DFT results

crystal, symmetry, system, functional, remark, result, experimental value
MnFeTi2O6, #146, -, r2SCAN, -, formation energy -2.66 eV per atom, -
Ni, -, "+1.5% biaxial strain in the (001) plane, other dimensions held", r2SCAN, -, magnetic moment 0.73 μB per atom, unstrained Ni (Fm-3m): saturation moment per atom = 0.6 μB (bulk)
Cs2RbBiF6, #225, on the lattice of Cs2RbYF6, PBE, -, mean distance to the nearest neighbour 2.542 Å; mean distance from the Bi site to its 6 nearest neighbours 2.264 Å, -
antifluorite Mg2Pb, -, -3% uniaxial strain along [001], EAM (force field), -, "energy relative to the unstrained cell -0.309 meV/atom; uniaxial stress, positive in tension 0.087 GPa", -
HfZrS4, P-4m2, -, PBEsol, -, density 5.544 g/cm³; mean distance to the nearest neighbour 2.524 Å; lattice constant a 4.348 Å; lattice constant c 6.303 Å; mean distance from the Zr site to its 4 nearest neighbours 2.530 Å, -
MnS, #36, -, HSE06, -, magnetic moment 0.00 μB per atom, -
Ti2SiTe6, #12, "+2% biaxial strain in the (001) plane, other dimensions held", PBE+D3(BJ), -, mean distance to the nearest neighbour 2.744 Å; shortest distance from Ti to its first shell of neighbours 2.751 Å; longest distance from Ti to its first shell of neighbours 2.802 Å, -
TiTaVSi6, #3, -, optB86b-vdW, -, density of states within about 0.2 eV of the Fermi level 0.300 states/eV per atom, -
YAg3Si2, #191, -, LDA, doubtful: it includes the strain energy of another functional's geometry, formation energy -0.13 eV per atom, -
8H-ZnS, -, -, r2SCAN, -, volume 19.6 Å³ per atom, "volume = 19.71 Å³/atom (8-layer polytype, diffraction)"
Ag2ZnSiSe4, I-4, +1% uniaxial strain along [100], MACE-MPA-0 (machine-learned potential), -, "energy relative to the unstrained cell 0.252 meV/atom; uniaxial stress, positive in tension 0.326 GPa", -
HfVSiGe, Pmm2, +2.4% biaxial strain in the (001) plane, PET-MAD-S 1.6 (machine-learned potential), doubtful: it relaxed to a cell whose proportions differ from the given one's by over 8%, volume 16.4 Å³ per atom, -